Calculated properties

Task: estimate the DFT-LDA result for SiO2 (space group I-4, No. 82) (remark: doubtful).
Answer: calculated VBM–CBM gap 6.48 eV
In the lab, SiO2 (amorphous, fused silica) shows a band gap of 9.0 eV (298 K).

Task: estimate the HSE result for In2Ga2AlAs5 (space group R3m) (R3m order with 43% unlike pairs).
Answer: calculated VBM–CBM gap 0.83 eV

Q: What does DFT-LDA give for SbAl5PAs5 (space group Cm, No. 8) (remark: doubtful: the gap is so narrow that the bands may be crossed or inverted)?
A: The calculated VBM–CBM gap is 0.13 eV.

Q: What does r²SCAN give for B-Ta2O5?
A: The calculated VBM–CBM gap is 3.61 eV.
Experimentally, Ta2O5 (phase not stated) has a band gap of 4.2 eV (300 K).

Task: estimate the HSE06@PBE result for tetragonal perovskite HfSrO3.
Answer: calculated VBM–CBM gap 5.95 eV
Experiment gives HfSrO3 (cubic perovskite, Pm-3m) a band gap of 6.1 eV.

Task: estimate the DFT-LDA result for BaCaTi2O6 (space group Pmm2).
Answer: calculated VBM–CBM gap 1.89 eV

Task: estimate the HSE06@PBE result for NbTaNa2O6 (space group R-3, No. 148).
Answer: calculated VBM–CBM gap 4.11 eV

Task: estimate the HSE06+D3(BJ)-ATM result for marcasite-type RuAs2 (space group Pnnm) (+0.75% uniaxial strain along [010]).
Answer: calculated VBM–CBM gap 1.11 eV
In the lab, unstrained RuAs2 (Pnnm) shows an optical gap of 0.8 eV (powder, 295 K, approximate, diffuse reflectance).

Task: estimate the r²SCAN result for Mg2EuSb2 (space group P-3m1, No. 164) (6 GPa).
Answer: calculated VBM–CBM gap 0.00 eV

Task: estimate the GGA-PBE result for K2SnTe3 (space group Cmce).
Answer: calculated VBM–CBM gap 0.98 eV

Q: What does r2SCAN+rVV10 give for cubic AlLaO3 (space group Pm-3m, No. 221) ((001) in-plane biaxial strain of +2.4%)?
A: The calculated VBM–CBM gap is 3.54 eV.
Measurements on unstrained AlLaO3 (amorphous) find a band gap of 5.6 eV.

Q: What does GGA-PBEsol give for VCo2Li3O6 (space group C2/m, No. 12) ([010] axis strained uniaxially by -2%)?
A: The calculated VBM–CBM gap is 0.00 eV.

Task: estimate the GW (G₀W₀@PBE) result for TlGeI3 (space group Pm-3m).
Answer: calculated VBM–CBM gap 0.73 eV

Task: estimate the SCAN result for VBiMg2N4 (space group I-4m2, No. 119).
Answer: calculated VBM–CBM gap 0.00 eV

Task: estimate the GGA-PBEsol result for arsenopyrite (FeAsS).
Answer: calculated VBM–CBM gap 0.76 eV
Experimentally, it has a band gap of 0.78 eV.

Q: What does GGA-PBE give for BiGaTe2H2 (space group Pmm2)?
A: The calculated VBM–CBM gap is 0.00 eV.

Task: estimate the r2SCAN+rVV10 result for W2SbP2 (space group P63/mmc, No. 194).
Answer: calculated VBM–CBM gap 0.00 eV

Q: What does GGA-PBEsol give for HfZrBa2O6 (space group Fm-3m, No. 225)?
A: The calculated VBM–CBM gap is 3.34 eV.

Q: What does optB86b-vdW give for AlAgO2 (space group P4/mmm, No. 123)?
A: The calculated VBM–CBM gap is 0.00 eV.
Experimentally, AlAgO2 (orthorhombic β, Pna21) has a band gap of 2.95 eV.

Task: estimate the HSE06@PBE result for a two-dimensional (2D) nanosheet of ordered MoS0.5Se1.5 (uniaxially strained by +3.2% along a shortest lattice vector).
Answer: calculated VBM–CBM gap 1.99 eV

Task: estimate the HSE06@PBE result for wurtzite ZnSe ((0001) in-plane biaxial strain of +1%).
Answer: calculated VBM–CBM gap 2.41 eV
In the lab, unstrained ZnSe (wurtzite, P63mc) shows a band gap of 2.8 eV (0 K, direct).

Task: estimate the r2SCAN+D4 result for ordered GaTe0.5Se0.5 (space group P-3m1, No. 164) ([0001] axis strained uniaxially by -1.2%).
Answer: calculated VBM–CBM gap 0.86 eV
Experiment gives GaTe0.5Se0.5 (alloy, monoclinic, C2/m) a band gap of 1.8 eV (nanostructure, photoluminescence).

Q: What does GGA-PBE give for alpha-Fe2O3 (+4.5% biaxial strain parallel to (0001), zero out-of-plane strain) (remark: doubtful: the run may have ended in a false, metastable or unconverged electronic or spin state)?
A: The calculated VBM–CBM gap is 0.61 eV.
In experiments on unstrained Fe2O3 (hematite, R-3c), the band gap is 2.2 eV.

Q: What does DFT-LDA give for PbMn6Ge (space group P-6m2, No. 187)?
A: The calculated VBM–CBM gap is 0.00 eV.